First-principles data

We ran PET-MAD-S 1.6 (machine-learned potential) on Ba1 N2 Sn1 (P4/nmm) and found that its ΔH$_{f}$ is -0.4 eV/atom. Experiment gives Si3N4 (amorphous) at ambient pressure a band gap of 5.0 eV (approximate value). When beta-silicon nitride (P6$_{3}$/m) (at 6 GPa) is calculated with DD-RSH-CAM, the computed energy band gap is 7.1 eV. We ran DD-r²SCANH on CdZn3S3Te (P3m1) (+0.75% uniaxial strain along [1-100]) and found that its computed E$_{g}$^dir is 1.549 eV. When As2 In3 N1 (P3m1) is calculated with hybrid DFT (HSE06), the mean atomic volume is 24 Å³/atom. We ran DFT (r2SCAN) on Pb6S3Se2Te (P3m1) (remark: doubtful) and found that its m$_{e}$* is 0.42 m_0. We ran hybrid DFT (HSE06) on Al1 Ba1 Ga2 Hg1 (I-4m2) (with the lattice vectors of BaZnGa$_{2}$Al) and found that its computed energy band gap is 0.0 eV. When L12 TiIr3 (Pm-3m) is calculated with DFT (PBEsol), the electron-phonon coupling strength λ is 0.394 and the conduction-electron mean free path at 300 K is 7.922 nm. We ran TASK on Ge2 Mo1 Ni2 Pd1 (P4mm) and found that its density of electronic states g(E) within roughly 0.2 eV on either side of the Fermi level is 0.774 states/eV per atom. When La1 Lu2 N1 O2 (P-3m1) is calculated with MACE-MPA-0 (machine-learned potential), the mean atomic volume is 14 Å³/atom. When BaSrZnGe (Amm2) is calculated with hybrid DFT (HSE06) (remark: without LO-TO splitting), the highest phonon wavenumber at q = 0 (without LO–TO splitting) is 165 cm⁻¹. We ran optB88-vdW on Ag3 Al2 Cd3 (P-62m) and found that its density of electronic states g(E) within roughly 0.2 eV on either side of the Fermi level is 0.298 states/eV per atom. We ran rVV10 on Ta2NbVS8 (Pmm2) and found that its net magnetic moment μ is 0.1 μB/atom. We ran DFT (LDA) on ordered Mg$_{0.75}$Cd$_{0.25}$O (P4/mmm) (remark: doubtful: it includes the strain energy of another functional's geometry) and found that its ΔH$_{f}$ is -2.6 eV/atom. Experimentally, MoSe2 (3-layer polytype, R3m) has an optical gap of 1.4 eV (nanostructure, 2 layers, 4 K, photoluminescence). When 3R-molybdenum diselenide (-1.6% [0001] uniaxial strain) is calculated with HSE06+D3(BJ), the computed energy band gap is 1.3 eV. When ordered InP$_{0.4}$Sb$_{0.6}$ (R3m) is calculated with PET-MAD-S 1.6 (machine-learned potential), the bulk elastic modulus is 49 GPa. We ran r²SCAN+SOC on C2 Ge2 Mo1 Ta3 (P3m1) and found that its mean atomic volume is 14 Å³/atom. When Mg1 N2 Zr1 (R-3m) is calculated with hybrid DFT (HSE06), the computed energy band gap is 2.1 eV. We ran MACE-MPA-0 (machine-learned potential) on Cd1 Mg1 Pd3 Si1 (R3m) (-0.8% [1-100] uniaxial strain) and found that its energy difference ΔE with respect to the unstrained lattice is 0.442 meV per atom and its σ (uniaxial, tension positive) is -1.074 GPa. When Al3 Ir1 La1 (I4mm) is calculated with hybrid DFT (HSE06), the density of electronic states g(E) within roughly 0.2 eV on either side of the Fermi level is 0.519 states/eV per atom, the G$_{H}$ is 36.38 GPa, the modulus of elasticity (Hill average) is 96.68 GPa, the elastic constant C$_{11}$ is 139.8 GPa, the elastic constant C$_{12}$ is 48.98 GPa and the elastic constant C$_{13}$ is 81.29 GPa. We ran DFT (PBEsol) on Ba3 S9 Sc2 Zr1 (P-3m1) and found that its θ$_{D}$^el is 308.2 K. When C8 Pb1 Si7 (R3m) is calculated with DFT (r2SCAN), the softest optical mode frequency at q = 0 (negative if unstable) is 61.72 cm⁻¹, the average κ$_{L}$ at 300 K is 131.6 W/m·K, the lattice contribution to the thermal conductivity normal to the c axis at 300 K is 182.2 W/m·K, the phonon thermal conductivity along the c-axis at 300 K is 30.47 W/m·K and the direction-averaged lattice contribution to the thermal conductivity at 300 K with every element isotopically pure is 144.2 W/m·K. We ran DFT (PBEsol) on Al2 In3 P2 Sb3 (R3m) (biaxial ε$_{∥}$ = -3%, (0001) plane) (remark: without LO-TO splitting) and found that its highest phonon wavenumber at q = 0 (without LO–TO splitting) is 424 cm⁻¹. We ran SOGGA on Au1 Cu1 Ga4 La6 (I4/mmm) and found that its ΔH$_{f}$ is -0.5 eV/atom. We ran r²SCAN+SOC on Hf1 Ir2 Ti1 Y1 (F222) and found that its mean atomic volume is 20 Å³/atom.